Computed values

r²SCAN run on LiZn₂GaO₄ (I4̄2m) finished: V/N = 11.3 Å³ per atom
B1WC run on TaNiGa (F4̄3m), biaxially strained by +1% in the (001) plane finished: V/N = 15.3 Å³ per atom
GAM run on RuPd₂NiGe₂ (P4̄m2) finished: V/N = 14.6 Å³ per atom
HISS run on α-SnS (Pnma), -1.5% biaxial strain in the (001) plane finished: V/N = 25.0 Å³ per atom; vs observed: unstrained SnS (Pnma): volume = 24.54 Å³/atom (diffraction)
HSE run on VTa2NbC4 (Cmmm) finished: V/N = 10.5 Å³ per atom
MACE-MPA-0 (machine-learned potential) run on PdP₂ (C2/c), -0.8% axial strain in the [001] direction finished: V/N = 17.1 Å³ per atom
DFT-LDA run on YScInN3 (P3m1), -2% biaxial strain in the (0001) plane finished: V/N = 12.0 Å³ per atom
rev-vdW-DF2 run on Se (I4/mmm) (remark: doubtful) finished: V/N = 25.4 Å³ per atom; vs observed: Se (P21/c): volume = 30.28 Å³/atom (diffraction)
PET-OMAD-S (machine-learned potential) run on BaIrZn₃ (I4mm) (remark: doubtful: it relaxed to a cell whose proportions differ from the given one's by over 8%) finished: V/N = 20.4 Å³ per atom
DFT-LDA run on K₄Na₂AsSb (P6̄m2) finished: V/N = 32.2 Å³ per atom
PET-OMAD-S (machine-learned potential) run on Mg₂CdTeSe₂ (P2₁) finished: V/N = 28.9 Å³ per atom
HSE run on HgIn₂SeTe₃ (P1) finished: V/N = 34.6 Å³ per atom